Simulation summary

SrBe3O4 [P-62c], ion: Cu, by: interstitial, directions: 1 by HSE06 (on a learned potential's structures, which DFT didn't relax again where its forces were small, with any size correction from that potential's own relaxations, and in HSEsol's lattice) → HSE06 migration barrier of interstitial Cu along the lowest-energy path 1.45 eV
nickel nitrate(010) surface [P21/c] by r²SCAN+U → surface energy γ 0.36 J/m^2
TiMoTe4 [Pmn21] by r²SCAN+D4 → largest local moment 1.52 Bohr magnetons, magnetisation μ0M 0.00 T, abs(P(EF)) 0.00 %, lowest energy among non-FM spin configurations, referenced to FM -136.1 meV per magnetic atom
Ta4Bi2P3 [P63/mmc] by HSE06 → calculated E_gap 0.00 eV
aluminum fluoride [P21/m] by r²SCAN → G 54 GPa, Young modulus 116 GPa
Sc6Ti20WC26(100) surface [Imm2] by r²SCAN → surface energy γ 1.59 J/m^2
TiNiSi-type MnNiSi by r²SCAN → largest local moment 3.17 Bohr magnetons, magnetisation μ0M 0.99 T, abs(P(EF)) 13 %, lowest energy among non-FM spin configurations, referenced to FM 53 meV per magnetic atom [experiment: net moment = 0.873 μB/atom]
La4Ir2Te [R-3m] by r²SCAN+rVV10 → K0 44 GPa
Fe35Ga2Al7Si26 [R-3] by r²SCAN → formation energy from the elements -0.27 eV atom⁻¹
Sr2Ni2GeP(10-1) surface [P21], no spin by r²SCAN → electron work function 2.30 eV
La2PdO4 [I41/acd] by HSE06 → formation energy from the elements -2.71 eV atom⁻¹
ZnInSnN3 [Cc] by r²SCAN+rVV10 → magnetic moment per atom 0.00 μB per atom